C15 ZrMo₂ by PET-OMat-S (machine-learned potential) (remark: without LO-TO splitting) → highest-frequency Γ mode without LO–TO splitting 322 cm-1
KTaO3 in Pm-3m, at 15 GPa by PBEsol → volume 11.9 Å³ per atom; vs expt.: KTaO3 (Pm-3m) at ambient pressure: volume 12.69 Å³/atom (298 K, diffraction)